DFT results

[r²SCAN] wurtzite magnesium oxide: calculated min. direct gap = 4.193 eV; vs lab value: MgO (Fm-3m): band gap 7.8 eV (direct)
[r²SCAN] AlYLa₂O₆ [C2/m], at the lattice parameters of La₂ScAlO₆: calculated min. direct gap = 4.786 eV
[HSE06@PBE] Mo4S5Se3 [P3m1], -1% biaxial strain in the (0001) plane: calculated min. direct gap = 1.570 eV
[PBEsol] B3PAsSb [Imm2]: calculated min. direct gap = 0.540 eV
[HSE06@PBE] Pb2AlNbO6 [Pmm2], -0.75% biaxial strain in the (001) plane: calculated min. direct gap = 2.883 eV
[HSE03] melilite-type strontium magnesium disilicate [P-42₁m], at the lattice parameters of Sr₂MgGe₂O₇: calculated min. direct gap = 5.947 eV
[r2SCAN+rVV10] Ge₂Ga₂O₅ [P-3m1]: calculated min. direct gap = 1.101 eV
[PBEsol] Ga3AlO6 [Cm], -1% biaxial strain in the (001) plane: calculated min. direct gap = 2.791 eV; vs lab value: Al0.5Ga1.5O3 (alloy, monoclinic beta, C2/m): band gap 5.15 eV (film, XPS energy loss onset)
[HSE06] Zn₂SeS [P-4m2], +2% (001) biaxial strain, out-of-plane dimension fixed: calculated min. direct gap = 2.344 eV
[r²SCAN] platinum(II) sulfide [P4₂/mmc], biaxial ε∥ = -0.75%, (001) plane: calculated min. direct gap = 0.770 eV; vs lab value: unstrained PtS (P42/mmc): band gap 0.64 eV (thermal gap)
[PBE0] boron phosphide [R-3m]: calculated min. direct gap = 4.031 eV; vs lab value: BP (F-43m): smallest direct gap 4.25 eV (film, photo- and electroreflectance)
[GW (G0W0 from PBE)] Ge₃Si₅ [P3m1], -1.5% (0001) biaxial strain, out-of-plane dimension fixed: calculated min. direct gap = 1.409 eV
[r²SCAN] TiHfSrBaO₆ [P4/nmm]: calculated min. direct gap = 2.244 eV
[HSE06@PBE] SnPbO₂ [P4mm], biaxial ε∥ = +3.6%, (001) plane: calculated min. direct gap = 2.389 eV
[HSEsol] rhombohedral cesium germanium bromide [R3m]: calculated min. direct gap = 0.843 eV
[PBE] corundum-type gallium oxide, biaxial ε∥ = +1%, (0001) plane: calculated min. direct gap = 2.410 eV; vs lab value: unstrained Ga2O3 (α (corundum), R-3c): smallest direct gap 5.3 eV